First-principles data

Calculations on rhombohedral CdHgZn3S5 [No. 160] with DD-r²SCANH+SOC yield a calculated minimum direct energy gap of 2.244 eV.
With PBEsol+D3(BJ), we obtain for wurtzite CdTe [P63mc] (+2% biaxial strain in the (11-20) plane) a frequency of the lowest Γ-point optical mode (negative values denote imaginary frequencies) of 18.68 cm⁻¹.
With DFT-r2SCAN, we obtain for tetragonal Mn2Sb [No. 129] (remark: not the ground state) a net magnetic moment μ of 2.53 μB per atom. In the lab, it shows a saturation moment per atom of 0.624 μB.
With BLYP, we obtain for AgB [I4/mmm] an electronic DOS in a window of about ±0.2 eV centered on the Fermi energy of 0.319 states/eV per atom and a mean Fermi velocity ⟨v_F⟩ of 7.672 10⁵ m/s.
With DFT-PBEsol, we obtain for monoclinic Ba3Pd3Zn3AlSi2 [No. 8] (remark: without LO-TO splitting) a highest optical phonon frequency at Γ of 329 cm⁻¹.
Calculations on trigonal Al2B6N5P3 [No. 156] (-3% (0001) biaxial strain) with DFT-r2SCAN yield a strain energy of 30.34 meV atom⁻¹ and a ⟨σ_∥⟩ (tension positive) of -17.65 GPa.
Calculations on triclinic LaLu3S4TeSe [No. 1] with DFT-PBEsol yield an electron band mass of 0.41 m_e.
Calculations on CsAg2CeCl6 [R3] (on the lattice of CsNa2CeCl6) with MGGAC yield a maximum local spin moment of 1.045 μ_B.
Calculations on SrPo [Fm-3m] with rSCAN yield a volume of 40.4 Å³/atom. In the lab, it shows a volume of 39.23 Å³/atom (diffraction).
With DFT-r2SCAN, we obtain for orthorhombic Ba2Mg3CdSb4 [No. 21] a mean separation ⟨d⟩ between cadmium and its 8 closest neighbors of 3.070 Å.
Calculations on orthorhombic Mn5Si [No. 65] with PET-OMat-S (machine-learned potential) yield a bulk modulus of 179 GPa.
Calculations on orthorhombic Nb2W2C3 [No. 44] with MS1 yield an electronic DOS in a window of about ±0.2 eV centered on the Fermi energy of 0.418 states/eV per atom.
Calculations on Ta3Ni [Pm-3n] with HISS yield an electronic DOS in a window of about ±0.2 eV centered on the Fermi energy of 0.654 states/eV per atom.
Calculations on cubic CaLuZn4 [No. 216] with DFT-PBEsol yield a bulk modulus of 69 GPa.
With DFT-HSE06, we obtain for rhombohedral InGaAl3N5 [No. 160] (+1.5% (0001) biaxial strain) a calculated minimum direct energy gap of 2.489 eV.
Calculations on tetragonal Pt2CoAl3 [No. 123] (+1.5% uniaxial deformation along [110]) with DFT-r2SCAN yield an electronic DOS in a window of about ±0.2 eV centered on the Fermi energy of 0.551 states/eV per atom, a strain energy of 1.790 meV atom⁻¹ and a uniaxial stress σ (positive in tension) of 2.445 GPa.